CdSnAsP in C2, C2 ordering, 67% unlike pairs | SG4 (remark: doubtful: it includes the strain energy of another functional's geometry) | relative energy E_rel (reference: I212121 ordering) 0.002 meV per atom
Ru2AgCu3 in Amm2 | PBEsol | electronic DOS in a window of about ±0.2 eV centered on the Fermi energy 1.127 states/eV per atom | Voigt–Reuss–Hill shear modulus 51.76 GPa | VRH Young's modulus 142.9 GPa | ν_VRH 0.380 | longitudinal wave speed cL in a polycrystal 5.041 km s⁻¹ | S-wave velocity of the polycrystalline material 2.217 km s⁻¹
Hf3PtS2Se6 in P2/m | r2SCAN+D3(BJ) | direction-averaged hole mass mh (harmonic mean) 0.270 m₀
WMoSSe3 in Pm, uniaxially strained by +1.6% along [010], zero transverse strain | rev-vdW-DF2 | direction-averaged hole mass mh (harmonic mean) 0.892 m₀ | elastic strain energy 2.802 meV per atom | uniaxial stress σ (positive in tension) 2.917 GPa
Zn3SSe2 in P3m1 | r²SCAN | volumetric mass density 4.933 g/cm3 | average nearest-neighbor distance 2.396 Å | lattice constant a 3.934 Å | unit-cell parameter c 19.39 Å | mean bond length between the Zn site and its 4 nearest neighbours 2.415 Å
CoTeCl in C2/m | rVV10 | bulk elastic modulus 38 GPa
LaPdAuSn2 in P4/nmm | PBEsol | V/N 22.8 Å^3/atom
YPd5Se in P4/mmm | MACE-MPA-0 (machine-learned potential) | Voigt–Reuss–Hill shear modulus 35.47 GPa | VRH Young's modulus 96.38 GPa | C11 146.2 GPa | C12 96.76 GPa | C13 92.81 GPa | C33 168.2 GPa
In3Ga5P5As3 in Pmm2 | LDA (remark: doubtful: it includes the strain energy of another functional's geometry) | E_f -0.28 eV atom⁻¹
ordered Sn3.5Ge2.5Pb in Cm | PBEsol | E_f 0.09 eV atom⁻¹
EuMg5 in P6/mmm | MACE-MPA-0 (machine-learned potential) | E_f -0.04 eV atom⁻¹
Pt2Te3 in R-3m | PBEsol | V/N 23.4 Å^3/atom; vs observed: volume 23.54 Å³/atom (diffraction)
La4PTe2O in P2/m | PBEsol | V/N 26.7 Å^3/atom
Fe3Pt in P2/m | PBEsol | shortest interatomic distance involving Pt 2.538 Å
CCl3F3Si in C2/m | r2SCAN+D3(BJ) | theoretical band gap Eg 6.83 eV
EuCuSF in P4/nmm, +1% uniaxial strain along [001] | PBEsol | magnetic moment 1.75 μB/atom